{"formula": "rock-salt HfN", "sg": "Fm3̄m", "xc": "r²SCAN", "density of states within about 0.4 eV of the Fermi level [states/eV per atom]": 0.284, "shear modulus (Hill average) [GPa]": 167.4, "Young's modulus (Hill average) [GPa]": 419.4, "elastic constant C11 [GPa]": 502.1, "elastic constant C12 [GPa]": 236.5, "elastic constant C13 [GPa]": 114.0, "measured": "shear modulus 202 GPa (cubic), Young's modulus 420 GPa (ceramic, 298 K, stoichiometric, porosity unknown), C11 679 GPa (295 K, neutron scattering), C12 119 GPa (295 K, neutron scattering)"}
{"formula": "Pt₄Pd₂GeSi₂", "sg": "Immm", "case": "uniaxial ε_[010] = +3%, ε_⊥ = 0", "xc": "GGA-PBE", "calculated band gap [eV]": 0.00}